DFT results

1. Zr5HfN6 in C2/m, (131)-oriented surface: r2SCAN meta-GGA surface energy 1.58 J/m²
2. Hf2Y2N3 in C2/m, (201)-oriented surface: r2SCAN meta-GGA surface energy 1.73 J/m²
3. Ba4P2O in Pbca, no spin: r2SCAN meta-GGA density 4.65 g/cm³, cohesive energy 4.23 eV/atom
4. CaB2C6 in Fmm2: HSE06 hybrid DFT computed band gap 1.02 eV
5. Cu3Au-type Zn3Ti: r2SCAN meta-GGA computed band gap 0.00 eV
6. AlGa2Mn5 in I4/mmm, (100)-oriented surface: r2SCAN meta-GGA surface energy 1.48 J/m²
7. InRb2Ge4As7 in Cm: r2SCAN+rVV10 bulk modulus 23 GPa
8. Ge3Se2S in P3m1: HSE06 hybrid DFT computed least direct gap 0.72 eV
9. Ca2Ba2As2O in I4/mmm: HSE06 hybrid DFT computed band gap 1.12 eV
10. ScBa2O4 in I4/mmm: r2SCAN meta-GGA (remark: the magnetic order is undecided) net moment 0.14 μB per atom
11. Sn2CuCoZr2 in P3m1: r2SCAN meta-GGA density 8.04 g/cm³, energy above competing phases -17 meV/atom, cohesive energy 4.89 eV/atom, states at Fermi level 0.08 per eV per atom
12. Li6O5AsBr in F-43m: r2SCAN meta-GGA density 3.07 g/cm³, energy above competing phases 10 meV/atom, cohesive energy 4.14 eV/atom
13. MoCrSe4 in P-6m2: r2SCAN+rVV10 computed band gap 0.00 eV
14. Sn2Zn2As3N in C2, (110)-oriented surface: r2SCAN meta-GGA surface energy 0.71 J/m²
15. Ni2La3Ge2 in Immm: DFT (PBEsol) density 7.08 g/cm³, energy above competing phases 38 meV/atom, states at Fermi level 0.93 per eV per atom
16. TaAu2 in P6/mmm, (21-30) surface: r2SCAN meta-GGA surface energy 1.78 J/m²
17. HfNb2Mo in F-43m: the RPA on the bulk modulus (on r2SCAN's orbitals) bulk modulus by the RPA 170 GPa
18. Al2GeTe in I-42d: AMSET (on r2SCAN's bands) mobility of electrons in the cell 242.8 cm²/(V s), mobility of holes in the cell 202.6 cm²/(V s)
19. Hg3Se2F2 in I2_13: HSE06 hybrid DFT computed least direct gap 2.94 eV, computed band gap with spin-orbit coupling 2.88 eV
20. CdCrO5P in C2/c: r2SCAN+U bulk modulus 123 GPa
21. matlockite-type barium fluorobromide in P4/nmm: AFQMC on cohesion (against r2SCAN+rVV10) correction by AFQMC to the cohesive energy -0.16 eV per atom
22. SnZrCu2 in P6_3/mmc, (10-12)-oriented surface: r2SCAN meta-GGA surface energy 1.50 J/m²
23. RuThSi2 in P2_1/m, (001)-oriented surface: r2SCAN meta-GGA work function 4.45 eV
24. CdPdSb in F-43m: the relaxation of a second structure type (r2SCAN) computed change of the functional's gap to the ZrBeSi-type form 0.00 eV, change of volume to the ZrBeSi-type form -7.1 %
25. Nb4Ra4O11 in P4/mmm: r2SCAN meta-GGA energy of formation -2.83 eV per atom
26. FeNi5P in P4/mmm, (100) surface: r2SCAN meta-GGA surface energy 2.26 J/m²
27. GeSb4Se7 in P-3m1: vdW-DF-cx net moment 0.00 μB per atom
28. Ti5ON4 in Immm, (011)-oriented surface: r2SCAN meta-GGA work function 3.14 eV
29. D022 vanadium trialuminide: r2SCAN meta-GGA energy of formation -0.34 eV per atom [experimental value: formation enthalpy = -111 kJ/mol (at 298 K, by calorimetry)]
30. Ba3P2Se8 in P2_1/c: r2SCAN+rVV10 net moment 0.00 μB per atom
31. Fe13Ge2 in P-1: DFT (PBEsol) shear modulus 88 GPa, Young's modulus 231 GPa
32. Y3Rh in Pnma, (011) surface: r2SCAN meta-GGA work function 2.99 eV